{"compound": "HfTaS2Te2", "space_group": "P3m1", "system": "neutral Te vacancy (next to 3 Ta), 24-atom cell", "method": "rev-vdW-DF2", "density of states within about 0.4 eV of the Fermi level [states/eV per atom]": 0.370}
{"compound": "Zr3Ti2TaN6", "space_group": "#12", "method": "HISS", "density of states within about 0.4 eV of the Fermi level [states/eV per atom]": 0.330}
{"compound": "Fe2AlB2 MAB phase", "observed": "ordered moment = 1.3 μB (for Fe, at 8 K, by neutron diffraction, on a powder)", "method": "DFT-HSE06", "density of states within about 0.4 eV of the Fermi level [states/eV per atom]": 0.168, "spin polarisation near the Fermi level [%]": -1.07, "largest spin moment on one atom [μB]": 1.743}
{"compound": "Mg5Rh2Pt", "space_group": "#55", "system": "neutral Mg monovacancy (13-fold site), 32-atom cell", "method": "DFT-HSE06", "density of states within about 0.4 eV of the Fermi level [states/eV per atom]": 0.276}
{"compound": "Sc4TiAl3", "space_group": "#123", "system": "neutral Ti on the Al site (site 1 of 3), 32-atom cell", "method": "MS-B86bl", "density of states within about 0.4 eV of the Fermi level [states/eV per atom]": 0.710, "spin polarisation near the Fermi level [%]": 3.15, "net spin moment of the cell [μB]": 13.95, "largest spin moment on one atom [μB]": 1.649}
{"compound": "Nb2CSSe", "system": "neutral S monovacancy in a sheet, 35-atom cell", "method": "DFT (LDA)", "density of states within about 0.4 eV of the Fermi level [states/eV per atom]": 0.315}
{"compound": "Y6Bi5Te", "space_group": "#12", "method": "DFT-HSE06", "density of states within about 0.4 eV of the Fermi level [states/eV per atom]": 0.188}
{"compound": "Ba3BiO", "space_group": "#221", "system": "In-on-Bi substitution, 1 in 8", "method": "DFT-r2SCAN", "remark": "doubtful", "density of states within about 0.4 eV of the Fermi level [states/eV per atom]": 0.529}